Simulation summary

Hf2ZrC3 [P-3m1], (10-10) surface, 8.5 Å film by r2SCAN -> WF 3.90 eV
Fe2SeS, nanosheet by PBEsol -> WF 4.59 eV
hcp Ru [P63/mmc], (10-10) surface, 9.3 Å film by PBEsol -> WF 4.87 eV [experimental value: work function = 4.6 eV (single crystal, (10-10) face, recommended from several methods)]
WIrO4 [Cmmm], (100) surface, 13.1 Å film by PBE -> WF 5.56 eV
BaSi2 [P6/mmm], (11-20) surface, 4.1 Å film by PBEsol -> WF 3.29 eV
NiCuAl2 [P4/mmm], (110) surface, 8.3 Å film by revPBE -> WF 4.60 eV
cubic LaH2, (110) surface, 4.0 Å film by PBEsol -> WF 2.17 eV
PtNiGe2, thin (010)-oriented layer, about 11 Å thick (on the ordered crystal's own axes) by PBE -> WF 4.64 eV
WMo2CrN4 [P-3m1], (11-20) surface, 5.6 Å film by r2SCAN (remark: doubtful) -> WF 4.27 eV
TaSnS2Se2 [Pm], sheet, 2 layers by optB86b-vdW -> WF 5.60 eV
SrAlGe, thin (11-20)-oriented layer, about 11 Å thick (on the ordered crystal's own axes), with Ga for the outermost Al by r2SCAN -> WF 3.78 eV
CoCu4 [C2/m], (100) surface, 3.7 Å film by PBEsol -> WF 4.81 eV
TiSi [Cmmm], (100) surface, 9.0 Å film by PBEsol -> WF 4.02 eV
W3GeSi5 [Fmm2], (010) surface, 6.9 Å film by LDA -> WF 4.60 eV
W, (110) surface, 4.5 Å film by LDA -> WF 4.82 eV [experimental value: work function = 5.3 eV (single crystal, (110) face, approximate consensus of macroscopic specimens)]
TiVO4 [Cmmm], (100) surface, 6.4 Å film by PBEsol -> WF 5.50 eV
Au [Fm-3m], (001) surface, 8.3 Å film by rSCAN -> WF 5.12 eV [experimental value: work function = 5.47 eV (fcc, single crystal, (001) face)]
C [R-3m], sheet, 2 layers by vdW-DF-cx -> WF 4.45 eV [experimental value: C (graphene, P63/mmc): work function = 4.5 eV (monolayer, UPS)]
WMoGeSi3 [Amm2], (010) surface, 6.9 Å film by PBE -> WF 4.30 eV
ZrTiC2 [R-3m], (11-20) surface, 4.8 Å film by PBE -> WF 3.68 eV
Pd2Ni3 [C2/m], (100) surface, 3.7 Å film by r2SCAN -> WF 4.73 eV
B2 NiAl, (110) surface, 6.1 Å film by PBEsol -> WF 4.78 eV [experimental value: work function = 4.81 eV (CsCl structure (B2), (110) face, photoemission low-energy cutoff)]
TaMoS4, Fe substitutional on Mo (FeMo) in a sheet, 16.7% Fe by PBEsol (remark: doubtful) -> WF 5.86 eV
PtAuIn4 [R-3m], (11-20) surface, 9.3 Å film by r2SCAN -> WF 4.40 eV
HfPtSe3Te [Pm], nanosheet, 1 layer by rev-vdW-DF2 (remark: doubtful) -> WF 4.97 eV
niggliite (PtSn), (11-20) surface, 4.1 Å film by PBEsol -> WF 4.70 eV
hexagonal WSi2 [P6222], (0001) surface, 13.3 Å film by PBE -> WF 4.27 eV [experimental value: WSi2 (I4/mmm): work function = 4.62 eV]
SrPd2Ge2 [I4/mmm], (100) surface, 8.7 Å film by optB88-vdW -> WF 3.96 eV
Cu, (311) surface, 9.7 Å film by PBE -> WF 4.50 eV [experimental value: work function = 4.42 eV ((311) face)]
Li2TaSbN4 [C2/m], (010) surface, 7.7 Å film by PBE -> WF 5.03 eV
Ta2AsP, (11-20) film, about 10 Å thick by RPBE -> WF 4.06 eV
LaAlGe, thin (110)-oriented layer, about 8 Å thick, with Ga for the outermost Al by LDA -> WF 3.74 eV